inverse spinel NiFe2O4 [Imma]; r2SCAN0; computed bandgap 4.05 eV
sodium ytterbium sulfide NaYbS$_2$ [R$\bar{3}$m]; r2SCANh; computed bandgap 1.12 eV; vs observed: band gap = 2.7 eV (optical absorption)
K$_3$Ta$_2$AsSe$_{11}$ [Cc]; r2SCANh; computed bandgap 2.06 eV
Cd4As2I3 [Pa-3], on the r2SCAN+rVV10 structure; G0W0 from r2SCAN, plus r2SCAN's shift by spin-orbit coupling; computed bandgap 2.31 eV
rock-salt LiBr [Fm-3m]; r2SCAN+D4; computed bandgap 5.94 eV; vs observed: band gap = 7.6 eV
CdCr$_2$Se$_4$ spinel, using the r²SCAN-relaxed structure; LAK; computed bandgap 1.16 eV; vs observed: band gap = 1.32 eV (spinel)
zinc-blende CdTe; RPBE; computed bandgap 0.60 eV; vs observed: band gap = 1.5 eV (sphalerite, at Γ)
gold iodide AuI [P4$_2$/ncm]; PBE0; computed bandgap 4.16 eV
indium telluride In$_2$Te$_3$ [Imm2], structure relaxed with r2SCAN+rVV10; QSGW with the vertex; computed bandgap 1.17 eV; vs observed: In2Te3 (sphalerite, high-temperature, F-43m): band gap = 1.0 eV (298 K, approximate)
β-CdTeO$_3$ [Pnma], using the r²SCAN-relaxed structure; HSE06 with spin-orbit coupling; computed bandgap 3.81 eV; vs observed: CdTeO3 (phase not stated): band gap = 3.9 eV (direct)
double perovskite Sr$_2$AlNbO$_6$; DFT-HSE06; computed bandgap 4.61 eV
CsSbS$_2$ [P2$_1$/c]; r2SCANh; computed bandgap 2.69 eV